Calculated properties

[PBEsol] tetragonal KMgSb (#129): volume = 31.0 Å³ per atom [measured: volume 31.65 Å³/atom (diffraction)]
[MACE-MPA-0 (machine-learned potential)] tetragonal ZrSnS4 (#82) (remark: doubtful: it relaxed to a cell whose proportions differ from the given one's by over 8%): volume = 35.2 Å³ per atom
[r2SCAN] rhombohedral Rh3Si2Se2 (#166) (remark: without LO-TO splitting): highest zone-center phonon frequency = 326 cm⁻¹
[PET-OMat-S (machine-learned potential)] monoclinic Co3Ni3Sn4S4 (#8): volume = 16.2 Å³ per atom